{"compound": "HfZr3Ga2", "space_group": "Fmm2", "method": "PET-OMAD-S (machine-learned potential)", "volume [Å³ per atom]": 20}
{"compound": "GeBiSbTe₄", "space_group": "R3m", "method": "LDA", "volume [Å³ per atom]": 30}
{"compound": "SnGeO₄", "space_group": "P2₁/c", "method": "rigid-ion Morse (force field)", "volume [Å³ per atom]": 11}
{"compound": "chromium sulfide bromide", "space_group": "Pmmn", "method": "r²SCAN+rVV10", "volume [Å³ per atom]": 22}
{"compound": "SnPb₃Se₄", "space_group": "Pm-3m", "method": "r2SCAN", "volume [Å³ per atom]": 29}
{"compound": "WCu", "space_group": "Cmme", "method": "EAM (force field)", "remark": "doubtful: it relaxed to a cell whose proportions differ from the given one's by over 8%", "volume [Å³ per atom]": 15}
{"compound": "rock-salt calcium selenide", "space_group": "Fm-3m", "method": "PBE", "volume [Å³ per atom]": 27}
{"compound": "La₄As₃N", "space_group": "Pm-3m", "method": "MACE-MPA-0 (machine-learned potential)", "volume [Å³ per atom]": 27}
{"compound": "zinc-blende SnGe", "method": "LDA", "volume [Å³ per atom]": 27}
{"compound": "stage-2 lithiated graphite (LiC₁₂)", "method": "PBE+D3(BJ)", "volume [Å³ per atom]": 9}
{"compound": "Rh", "space_group": "Fm-3m", "method": "PBE", "volume [Å³ per atom]": 14, "measured": "volume 13.75 Å³/atom (diffraction)"}
{"compound": "GeSiO₄", "space_group": "C2", "method": "r2SCAN", "volume [Å³ per atom]": 15}